First-principles data

With PBEsol, we obtain for Nb₄ZnSi (P4/mcc, #124) a volume of 16.1 Å³/atom.
With r2SCAN+rVV10, we obtain for CrPS₄ (C2/m, #12) a volume of 20.3 Å³/atom. In the lab, CrPS4 (C2) shows a volume of 20.16 Å³/atom (diffraction).